Simulation summary

Cd₂AgSc in Fm3̄m (+1.6% biaxial strain in the (111) plane) was studied in r2SCAN meta-GGA, where its near-Fermi-level density of states (DOS, window half-width ≈ 0.2 eV) equals 0.440 states/eV per atom, its ⟨v_F⟩ equals 5.816 10⁵ m/s, its elastic strain energy equals 5.196 meV atom⁻¹ and its ⟨σ_∥⟩ (tension positive) equals 2.611 GPa. CuScSi in P6₃/mmc (+1.6% biaxial strain in the (0001) plane) was studied in DFT (PBEsol), where its near-Fermi-level density of states (DOS, window half-width ≈ 0.2 eV) equals 0.494 states/eV per atom, its elastic strain energy equals 6.291 meV atom⁻¹ and its ⟨σ_∥⟩ (tension positive) equals 4.054 GPa. Within BEEF-vdW, ZnHg₃CdS₅ in R3m is found to have a cell volume per atom of 26.1 Å³ per atom. Within r2SCAN meta-GGA, AuLa₂Si₃ in P6̄m2 is found to have a ΔE_f of -0.84 eV per atom. Experimentally, NbLaO4 (monoclinic fergusonite, C2/c) has a band gap of 4.35 eV (powder, UV-vis diffuse reflectance). Within DFT-LDA, NbLaO₄ in I4₁/a is found to have a calculated E_g (direct) of 4.231 eV. ZnBeTe₂ in P4̄m2 (+1.5% uniaxial strain along [001]) was studied in DFT (PBEsol), where its lowest zone-center optical phonon frequency (negative if imaginary) equals 71.84 cm-1, its orientationally averaged electronic relative permittivity ε_r,∞ equals 8.325 and its static refractive index n(0) averaged over directions equals 2.885. BiSb3O8 in C2 (+2% biaxial strain in the (001) plane) was studied in DFT (PBEsol) (remark: without LO-TO splitting), where its maximum zone-center phonon frequency (no LO-TO splitting) equals 727 cm-1. TaRhCoZn in I-4m2 (at 10 GPa) was studied in r2SCAN-L, where its cell volume per atom equals 13.2 Å³ per atom. ordered Sr₀.₅Ca₀.₅F in R3̄m was studied in r2SCAN meta-GGA, where its near-Fermi-level density of states (DOS, window half-width ≈ 0.2 eV) equals 0.207 states/eV per atom. SnNbTiHf in P4mm was studied in PET-OMat-S (machine-learned potential), where its lowest zone-center optical phonon frequency (negative if imaginary) equals 119.0 cm-1. Within HSE06 hybrid DFT, Cr3Ir in Pm-3n is found to have a lowest zone-center optical phonon frequency (negative if imaginary) of -45.09 cm-1. TaLaBa₂Se₆ in R3̄ was studied in BLYP, where its calculated E_g (direct) equals 0.962 eV. Within r2SCAN meta-GGA, LuYLi₂SeS₃ in Pm is found to have a hole eff. mass (directional harmonic avg.) of 0.911 m_e. TiTaSb in I4/mmm was studied in DFT (PBEsol), where its near-Fermi-level density of states (DOS, window half-width ≈ 0.2 eV) equals 0.624 states/eV per atom, its shear modulus (VRH average) equals 36.94 GPa, its Hill-averaged Young's modulus equals 101.8 GPa, its elastic modulus C11 equals 157.0 GPa, its elastic modulus C12 equals 145.8 GPa and its elastic modulus C13 equals 93.37 GPa. AlPdO₂ in P6₃/mmc was studied in r2SCAN meta-GGA, where its cell volume per atom equals 10.4 Å³ per atom. HfGe₂ in P6₂22 (on the lattice of TaGe2) was studied in r2SCAN meta-GGA, where its near-Fermi-level density of states (DOS, window half-width ≈ 0.2 eV) equals 0.324 states/eV per atom. Within DSH, IrKS₂ in P3m1 is found to have a calculated energy gap of 2.55 eV. Ga₄InAs₂P₃ in R3m was studied in r2SCAN+SOC, where its ΔE_f equals -0.45 eV per atom. In₂Se in P3̄m1 was studied in r2SCAN meta-GGA (remark: without LO-TO splitting), where its maximum zone-center phonon frequency (no LO-TO splitting) equals 119 cm-1. Within r2SCAN+D3(BJ), C₂Cl₄S₂ in P2₁/c (at 3 GPa) is found to have an a of 6.162 angstrom, a cell parameter along the b axis of 5.606 angstrom, a c lattice constant of 8.712 angstrom, a volumetric mass density of 2.563 g/cm^3, an average nearest-neighbor distance ⟨d_NN⟩ of 1.782 angstrom and a minimum distance from S to its nearest neighbors of 1.815 angstrom. Within DFT (PBEsol), InKH₂ in Cmcm (remark: doubtful) is found to have a hole eff. mass (directional harmonic avg.) of 0.158 m_e. Zn₃AgCa₂ in R3̄m was studied in r2SCAN meta-GGA, where its near-Fermi-level density of states (DOS, window half-width ≈ 0.2 eV) equals 0.470 states/eV per atom, its Drude plasma energy ħω_p averaged over directions equals 5.828 eV, its intraband plasma frequency ω_p (E ∥ ab) equals 6.139 eV, its c-axis unscreened plasma energy equals 5.151 eV, its direction-averaged ρλ equals 11.98 10⁻¹⁶ Ω m² and its ρλ figure of merit for basal-plane transport equals 10.66 10⁻¹⁶ Ω m². ZnGeTe₂ in P3m1 was studied in DFT-LDA, where its effective mass of electrons equals 0.19 m_e. MoV₂O₈ in Cm was studied in r2SCAN meta-GGA, where its ΔE_f equals -2.30 eV per atom. Al₂InN₃ in I4̄m2 (+1% biaxial strain in the (001) plane) was studied in DFT (PBEsol), where its static dielectric constant κ equals 10.2. Within r2SCAN meta-GGA, La2Zr2O5S2 in I4/mmm (at 6 GPa) is found to have a cell volume per atom of 17.3 Å³ per atom. Sc₂NiSiO₆ in R3̄ was studied in PBEsol+SOC, where its net magnetization equals 0.20 μB per atom. Within HSE06 hybrid DFT, Al₃B₃P₄As₂ in P3m1 is found to have a calculated energy gap of 0.98 eV. Experiment gives SiSe2 (Ibam) a volume of 28.28 Å³/atom (diffraction). orthorhombic SiSe₂ in Ibam was studied in MACE-MPA-0+D3(BJ) (machine-learned potential), where its cell volume per atom equals 28.5 Å³ per atom. Within AM05, ZnNb in P2₁/m (on the lattice of MoZn) is found to have a near-Fermi-level density of states (DOS, window half-width ≈ 0.2 eV) of 0.616 states/eV per atom. As measured, Cd (P63/mmc) at ambient pressure has a volume of 21.59 Å³/atom (diffraction). hcp Cd (at 6 GPa) was studied in HSE06 hybrid DFT (remark: doubtful: the k-mesh, or the interpolation on it, may be too coarse), where its cell volume per atom equals 20.0 Å³ per atom. ScGaRb₂O₄ in P2/m was studied in r2SCAN+D3(BJ), where its static dielectric constant κ equals 16.1.